Simulation summary

## EuSO4 (I41/a), gap: HSE06, wavelength: 589, thickness: 500
r2SCAN with independent particles and HSE06's gap, at 589 nm results
refractive index at 589 nm (for photon energies below the direct gap): 1.76
Δn at 589 nm (for hν < direct E_g): 0.010

## CoRh9 (C2/m)
r2SCAN results
D_calc: 12.11 g/cc
energy above the lowest-energy combination of other phases: 19 meV atom⁻¹
energy of cohesion: 5.35 eV/atom
DOS(E_F): 1.12 per eV per atom

## Mg2FeGa3S8 (Imm2)
r2SCAN results
calculated minimum direct energy gap: 0.97 eV

## Cs2PdBr4 (P4/mmm)
r2SCAN+rVV10 results
D_calc: 4.03 g/cc
energy above the lowest-energy combination of other phases: 21 meV atom⁻¹
energy of cohesion: 3.07 eV/atom

## NaGd3As2S2 (R-3m)
r2SCAN+rVV10 results
cell volume per atom: 24.2 Å³/atom

## C2 Eu1 Ir1 (Amm2)
r2SCAN results
remark: the magnetic order is undecided
maximum local moment m_max: 6.59 μ_B
magnetisation μ_0M: 0.00 T
absolute DOS spin polarization at E_F: 0.0 %
energy of the lowest non-ferromagnetic order relative to the ferromagnetic state: -1 meV per magnetic atom

## BiScSe3 (P2/m)
r2SCAN+rVV10 results
total magnetic moment per atom: 0.00 μB per atom

## WB3P5 (P63mc), no spin
r2SCAN results
K_0: 165 GPa

## Ca1 H2 O4 Sn1 (P2_1/c)
PBE results
heat of formation: -1.78 eV/atom

## Mn2Cu3Ge (P63/mmc)
r2SCAN results
cell volume per atom: 13.4 Å³/atom

## CaTiN2 (R-3m)
r2SCAN results
total magnetic moment per atom: 0.00 μB per atom

## BaSi2O2N2 (Pbcn)
r2SCAN+rVV10 results
heat of formation: -2.35 eV/atom

## CsLu3O4F2 (P-3m1)
HSEsol results
calculated electronic band gap: 3.76 eV

## Li2MnO2 (Immm)
PBE results
maximum local moment m_max: 2.48 μ_B
magnetisation μ_0M: 0.00 T
energy of the lowest non-ferromagnetic order relative to the ferromagnetic state: -73.4 meV per magnetic atom

## Au7 B1 (R-3), spin-unpolarized
r2SCAN results
cell volume per atom: 16.6 Å³/atom

## Ca2 Pb1 (Fm-3m)
r2SCAN results
cell volume per atom: 36.4 Å³/atom

## Sr2CeO4 (Pbam)
DD-r2SCANH with spin-orbit coupling results
E_g^dir − E_g (DD-r2SCANH): 0.06 eV

## Ca4 Fe1 O5 (C2/m)
r2SCAN+U results
cell volume per atom: 13.0 Å³/atom

## Cl1 Cs2 O7 (Amm2)
r2SCAN results
D_calc: 3.52 g/cc
energy above the lowest-energy combination of other phases: 46 meV atom⁻¹
energy of cohesion: 2.97 eV/atom

## MgZn3Se4 (Pmn21)
an optimally tuned hybrid with spin-orbit coupling results
calculated electronic band gap: 3.29 eV

## F6 Ni1 Po1 (R-3)
r2SCAN+U results
cell volume per atom: 14.4 Å³/atom

## Bi5Se2S3I5 (Cm)
r2SCAN results
total magnetic moment per atom: 0.00 μB per atom

## Al4 Gd1 Lu2 Sc1 (P4/mmm)
r2SCAN results
cell volume per atom: 21.4 Å³/atom

## BaNi2(PO4)2 (R-3)
r2SCAN results
maximum local moment m_max: 1.68 μ_B
magnetisation μ_0M: 0.00 T
energy of the lowest non-ferromagnetic order relative to the ferromagnetic state: -9 meV per magnetic atom
lab value: ordered moment = 2 μB (for Ni, 4.2 K, neutron diffraction)